DFT results

monoclinic CGe4SiSn2 in Cm, no. 8 was studied in PET-MAD-S 1.6 (machine-learned potential), where its VRH shear modulus G equals 40.78 GPa, its Young's modulus E in the Hill approximation equals 103.7 GPa, its highest phonon frequency at q = 0 for the cell used in the calculation equals 566.0 cm-1, its mixing energy relative to Sn2Si5C and Sn2Ge5C in the Cmm2 structure equals -18.33 meV atom⁻¹, its Hill-averaged Poisson ratio equals 0.272 and its empirically predicted hardness H_V equals 6.158 GPa. tetragonal barium triselenide (BaSe3) in P-42_1m, no. 113 (uniaxial strain ε = +2.4% along [100]) was studied in PBEsol, where its lowest optical phonon frequency at Γ (imaginary shown as negative) equals 56.76 cm-1, its lattice thermal conductivity at 300 K, averaged over x, y and z equals 1.035 W/m·K, its in-plane (⊥ c) lattice thermal conductivity at 300 K equals 1.028 W/m·K, its c-axis component of the lattice thermal conductivity tensor at 300 K equals 1.048 W/m·K and its direction-averaged lattice contribution to the thermal conductivity at 300 K with every element isotopically pure equals 1.041 W/m·K. Measurements on unstrained BaSe3 (P-421m) find a thermal conductivity of 1.07 W/(m K) (polycrystal, 295 K, total thermal conductivity of a semiconductor). Within WC, VFeSb in P63/mmc (-1.5% uniaxial strain along [1-100]) is found to have an electronic DOS in a window of about ±0.2 eV centered on the Fermi energy of 1.425 states/eV per atom. tetragonal MnSnZn in P4/nmm, no. 129 was studied in r2SCAN (remark: not the ground state), where its volumetric mass density equals 7.252 g/cm3, its avg. NN distance r_NN equals 2.701 Å, its lattice parameter along the a axis equals 4.155 Å, its c lattice constant equals 6.341 Å and its average of the 9 shortest interatomic distances from the Zn site equals 2.808 Å.